First-principles data

trigonal Au-In-Sn compound Au$_3$In$_4$Sn$_2$ in P$\bar{3}$m1, [0001] axis strained uniaxially by +1.5% by PET-OMat-S (machine-learned potential) → volume 25.4 Å³/atom
RbCdBr3 in P63mc by DFT-LDA → mean electron effective mass 0.26 m_e
B2 table salt by GGA-PBE → mean electronic relative permittivity 2.705, long-wavelength refractive index (mean over directions) 1.645, birefringence (extraordinary less ordinary index) 0.000; vs experiment: NaCl (cubic, Fm-3m): electronic permittivity 2.25; NaCl (halite, cubic, Fm-3m): refractive index 1.544 (at 589 nm)
tetragonal PdPtGe$_2$ (palladium platinum germanide) in P4mm by r2SCAN meta-GGA (remark: doubtful: it includes the strain energy of another functional's geometry) → formation energy -0.37 eV/atom
tetragonal NbNO$_5$ in P4/nmm by HSE06@PBE → calculated band gap 4.10 eV
rhombohedral MgZnO$_2$ (magnesium zinc oxide) in R3m by GGA-PBEsol → calculated band gap 1.60 eV; vs experiment: MgZnO2 (alloy, P63mc): band gap 4.5 eV (film)
YSc2N3 in P2/m by GGA-PBEsol → formation energy -1.96 eV/atom
Cs4CdPb3Br12 in Im-3m by r2SCAN meta-GGA → calculated smallest direct gap 2.831 eV
B2 caesium iodide, (110)-plane biaxial strain: -3.6%, cell clamped out of plane by PET-OMAD-S (machine-learned potential) → energy relative to the unstrained cell 12.28 meV/atom, mean in-plane stress, positive in tension -1.331 GPa
AlBP2 in P-6m2 by PBE+D3(BJ) (remark: doubtful) → shear modulus (Hill average) 24.28 GPa, Young's modulus (Hill average) 63.52 GPa, elastic constant C11 232.5 GPa, elastic constant C12 145.9 GPa, elastic constant C13 2.01 GPa, elastic constant C33 25.21 GPa
cubic strontium titanium oxide by GW (G₀W₀@PBE) → calculated band gap 3.31 eV; vs experiment: band gap 3.2 eV (powder, photoelectrochemical photocurrent spectrum)
tetragonal InGa$_2$Al$_2$As$_5$ (indium gallium aluminum arsenide) in I$\bar{4}$m2, (001) in-plane biaxial strain of +3% by GGA-PBEsol → strain normal to the (001) plane -3.136 %